Compound & Symmetry & System & Method & Remark & Result & observed \\
\hline
GeSi$_{3}$ & Imm2 & +1% biaxial strain in the (010) plane & SevenNet-0 (machine-learned potential) & without LO-TO splitting & highest zone-center phonon 389 cm-1 & Si0.75Ge0.25 (diamond-type random alloy, Fd-3m): highest zone-centre phonon 502 cm⁻¹ (film, 300 K, Raman scattering) \\
W3Mn3Pt2 & P-6m2 & - & GGA-PBEsol & - & density of states within about 0.2 eV of the Fermi level 0.947 states/eV per atom & - \\
CoPb$_{2}$TeO$_{6}$ & Fm-3m & - & GGA-PBEsol & not the ground state & magnetic moment 0.30 μB/atom & - \\
HfSiCSn & P3m1 & - & r²SCAN & - & density of states at the Fermi level 0.557 states/eV per atom & - \\
Sn2Re2S7Se & P3m1 & +2% biaxial strain in the (0001) plane, other dimensions held & PBE+D3(BJ) & - & calculated band gap 0.00 eV & - \\
CsSe$_{2}$O$_{6}$ & Fd-3m & - & MACE-MPA-0 (machine-learned potential) & without LO-TO splitting & highest zone-center phonon 480 cm-1 & - \\
Si$_{2}$CGe & R3m & +1.6% biaxial strain in the (0001) plane & GFN1-xTB (tight binding) & - & volume 17.0 Å³/atom & - \\
CdMnSeTe & Cm & - & GGA-PBEsol & - & largest spin moment on one atom 3.945 μB & - \\